Computed values

DFT-r2SCAN predicts that Ru2MnSe5 (Cmc2_1, no. 36) has a maximum local magnetic moment of 4.18 μ_B, a magnetic polarization J of 0.00 T and an energy gain of the FM state over the most stable alternative spin configuration of -206 meV per magnetic atom. DFT-r2SCAN gives PdNi3 (P6_3/mmc, no. 194) a maximum local magnetic moment of 0.85 μ_B, a magnetic polarization J of 0.64 T, a modulus of the electron spin polarization P(EF) of 80 % and an energy gain of the FM state over the most stable alternative spin configuration of 35 meV per magnetic atom. Measurements on Ni0.75Pd0.25 (alloy, Fm-3m) find a saturation moment per atom of 0.59 μB. DFT-r2SCAN gives ReSc2 (P-3m1, no. 164) (remark: the magnetic order is undecided) a maximum local magnetic moment of 0.32 μ_B, a magnetic polarization J of 0.00 T, a modulus of the electron spin polarization P(EF) of 0.00 % and an energy gain of the FM state over the most stable alternative spin configuration of -2 meV per magnetic atom. DFT-r2SCAN predicts that Mg3Mn2N4 (C2/m) has a maximum local magnetic moment of 2.97 μ_B, a magnetic polarization J of 0.00 T and an energy gain of the FM state over the most stable alternative spin configuration of -245 meV per magnetic atom. DFT-r2SCAN gives AlCoMn (P4_2/mnm, no. 136) a maximum local magnetic moment of 3.51 μ_B, a magnetic polarization J of 0.00 T, a modulus of the electron spin polarization P(EF) of 0.00 % and an energy gain of the FM state over the most stable alternative spin configuration of -77 meV per magnetic atom. DFT-r2SCAN gives Ru2SrO4 (I4_1/amd, no. 141) (remark: the magnetic order is undecided) a maximum local magnetic moment of 0.68 μ_B, a magnetic polarization J of 0.27 T and a modulus of the electron spin polarization P(EF) of 99 %. DFT-r2SCAN gives Ir2CoFe3 (Cmmm, no. 65) a maximum local magnetic moment of 3.13 μ_B, a magnetic polarization J of 1.91 T and a modulus of the electron spin polarization P(EF) of 49 %. r²SCAN+rVV10 predicts that Mn3Y2P4 (Cmc2_1, no. 36) has a maximum local magnetic moment of 3.90 μ_B, a magnetic polarization J of 0.00 T, a modulus of the electron spin polarization P(EF) of 0.00 % and an energy gain of the FM state over the most stable alternative spin configuration of -260.5 meV per magnetic atom.